DFT results

1. Cu3PSe4 (I-42m), As-for-P substitution, 1 in 4: HISS theoretical widest gap near the Fermi level 1.398 eV, theoretical gap between filled and empty levels 1.398 eV [lab value: undoped Cu3PSe4 (Pmn21): band gap 1.4 eV (powder, 295 K, diffuse reflectance)]
2. FeCu2SiSe4 (Fmm2), Sb-for-Si substitution, 1 in 4: HSE (remark: doubtful: the moment doesn't fit the electron count, so bands are partly filled on this k-mesh) theoretical widest gap near the Fermi level 0.270 eV, theoretical gap between filled and empty levels 0.000 eV, net spin moment of the cell 0.500 μB, largest spin moment on one atom 3.476 μB
3. Zn2SiO4-V (Imma), Ga-for-Si substitution, 1 in 4: BEEF-vdW (remark: doubtful) theoretical widest gap near the Fermi level 2.556 eV [lab value: undoped Zn2SiO4 (willemite, R-3): band gap 5.4 eV]
4. MoHgO4 (C2/c): DD-RSH-CAM theoretical widest gap near the Fermi level 4.269 eV, theoretical gap between filled and empty levels 4.269 eV
5. NbLiO2 (P6_3/mmc), Ga-for-Nb substitution, 1 in 8: RS-DDH (remark: doubtful) theoretical widest gap near the Fermi level 0.586 eV
6. CdPbS2 (P1), neutral vacancy on the S sublattice (site 6 of 6), 24-atom cell: HSE theoretical widest gap near the Fermi level 1.319 eV, theoretical gap between filled and empty levels 1.319 eV
7. trigonal Se, substitutional Al atom, 3.7% Al: HSE06+D3(BJ) theoretical widest gap near the Fermi level 0.495 eV, theoretical gap between filled and empty levels 0.000 eV [lab value: undoped Se (P3121): band gap 1.8 eV (298 K)]
8. TaInBa2O6 (Fm-3m), Ca-for-Ba substitution, 12.5% Ca: r²SCAN (remark: doubtful: the cell isn't fully relaxed) theoretical widest gap near the Fermi level 4.694 eV, theoretical gap between filled and empty levels 4.694 eV
9. CoScCa3O6 (R-3c), Zn-for-Co substitution, 1 in 4: HSE (remark: doubtful) theoretical widest gap near the Fermi level 1.693 eV
10. GaNiLa2O6 (C2/m), neutral vacancy on the O sublattice (site 2 of 2), 40-atom cell: HISS theoretical widest gap near the Fermi level 1.747 eV, theoretical gap between filled and empty levels 1.747 eV, largest spin moment on one atom 1.721 μB
11. Ba4Ta2O9 (P63/m), Ca substituting for Ba (site 3 of 3), 1 in 8: HSE theoretical widest gap near the Fermi level 5.527 eV, theoretical gap between filled and empty levels 5.527 eV
12. Ba3W2O9 (R-3c), Hf substituting for Ba, 1 in 6: r2SCAN0 theoretical widest gap near the Fermi level 3.005 eV, theoretical gap between filled and empty levels 2.796 eV
13. triclinic TaBiO4: PBE0 theoretical widest gap near the Fermi level 4.984 eV, theoretical gap between filled and empty levels 4.984 eV [lab value: band gap 3.06 eV (powder, UV-vis diffuse reflectance)]
14. IrCsS2 (P6_3/mmc), Cl-for-S substitution, 1 in 16: r²SCAN theoretical widest gap near the Fermi level 1.137 eV, theoretical gap between filled and empty levels 0.000 eV
15. Sb6S4Se2Te3, neutral Sb-on-S antisite (site 3 of 4) in a sheet, 30-atom cell: HSE theoretical widest gap near the Fermi level 0.836 eV, theoretical gap between filled and empty levels 0.000 eV
16. Cu4TiTe4 (I-42m), neutral Li interstitial, 36-atom cell: r2SCAN+D3(BJ) theoretical widest gap near the Fermi level 1.008 eV, theoretical gap between filled and empty levels 0.000 eV
17. VZrI6 (P-31m): B1WC (remark: not the ground state) theoretical widest gap near the Fermi level 1.383 eV, theoretical gap between filled and empty levels 1.383 eV, largest spin moment on one atom 2.532 μB
18. In5AlP4As2 (P-4m2): DD-RSH-CAM theoretical widest gap near the Fermi level 1.222 eV, theoretical gap between filled and empty levels 1.222 eV
19. zinc blende InP (F-43m): revPBE0 theoretical widest gap near the Fermi level 2.064 eV, theoretical gap between filled and empty levels 2.064 eV [lab value: band gap 1.42 eV]
20. Mg2VI6 (P-1): HSE06+D3(BJ) theoretical widest gap near the Fermi level 3.660 eV, theoretical gap between filled and empty levels 3.660 eV, largest spin moment on one atom 2.797 μB
21. Bi4Si3O12 (I-43d), Re substituting for Si, 1 in 6: HSE (remark: doubtful) theoretical widest gap near the Fermi level 2.079 eV [lab value: undoped Bi4Si3O12 (I-43d): optical gap 4.35 eV (single crystal, transmission cut-off wavelength)]
22. Cd6S5Se (P1): EV93 theoretical widest gap near the Fermi level 1.696 eV, theoretical gap between filled and empty levels 1.696 eV
23. HfY2O5 (C2/c), Nb-for-Hf substitution, 1 in 4: r²SCAN theoretical widest gap near the Fermi level 3.346 eV, theoretical gap between filled and empty levels 0.847 eV
24. delafossite YCuO2 (R-3m), Sn substituting for Y, 1 in 7: HSE theoretical widest gap near the Fermi level 1.550 eV, theoretical gap between filled and empty levels 0.933 eV, net spin moment of the cell 1 μB, largest spin moment on one atom 0.362 μB [lab value: undoped YCuO2 (phase not stated): optical gap 3.5 eV]